## KLiBeTe2 (P3m1)
PBEsol results
low-frequency dielectric constant: 9.5

## Pt5Al (P4/mmm)
r2SCAN results
formation energy: -0.42 eV/atom

## ScSbNi2O6 (R3), -1.5% biaxial (11-20) strain at constant perpendicular cell length
vdW-DF2 results
remark: not the ground state
maximum local spin moment: 1.579 μ_B
measured: unstrained ScSbNi2O6 (R3): ordered moment 1.72 μB (for Ni, 4 K, neutron powder diffraction)

## Zr2PtPdSi2 (P-6m2)
r2SCAN results
remark: doubtful: it relaxed to a cell whose proportions differ from the given one's by over 8%
stiffness matrix element C33: 141.8 GPa
stiffness matrix element C44: 69.00 GPa
Drude plasma energy ħω_p averaged over directions: 4.353 eV
intraband plasma energy for polarisation parallel to the basal plane: 4.042 eV
ω_p ∥ c: 4.916 eV
bulk resistivity × MFP, directional mean: 13.31 10⁻¹⁶ Ω m²